DFT results

DFT (r2SCAN) run on Ca3Mg5C16 in Fmmm finished: mean atomic volume = 15 Å^3/atom
DFT (PBEsol) run on Hg3SSeTe in Imm2 (remark: doubtful: it relaxed to a cell whose proportions differ from the given one's by over 8%) finished: mean atomic volume = 30 Å^3/atom
DFT (r2SCAN) run on In2Ga3Sb5 in I-4m2 finished: mean atomic volume = 31 Å^3/atom
rigid-ion Morse (force field) run on cubic spinel Zn2GeO4 finished: mean atomic volume = 10 Å^3/atom [experiment: Zn2GeO4 (R-3): volume = 13.41 Å³/atom (diffraction)]
DFT (r2SCAN) run on YTiGe (yttrium titanium germanide) in I4/mmm finished: mean atomic volume = 21 Å^3/atom [experiment: volume = 20.85 Å³/atom (diffraction)]
DFT (r2SCAN) run on Zr3GeSi in Cmmm finished: mean atomic volume = 19 Å^3/atom
DFT (r2SCAN) run on B-type Y2O3 finished: mean atomic volume = 14 Å^3/atom [experiment: Y2O3 (Ia-3): volume = 14.91 Å³/atom (diffraction)]
DFT (r2SCAN) run on SrCaMg8Ge6 (strontium calcium magnesium germanide) in I4/mmm finished: mean atomic volume = 22 Å^3/atom
r2SCAN+D3(BJ) run on NbBSe in R-3m finished: mean atomic volume = 15 Å^3/atom
MS-B86bl run on Hf2As (hafnium arsenide) in P4/nmm finished: mean atomic volume = 19 Å^3/atom
MACE-MPA-0 (machine-learned potential) run on Zr3TiMoC4 in Cm finished: mean atomic volume = 13 Å^3/atom
DFT (PBEsol) run on Na3LiN12 (sodium lithium nitride) in C2/m finished: mean atomic volume = 13 Å^3/atom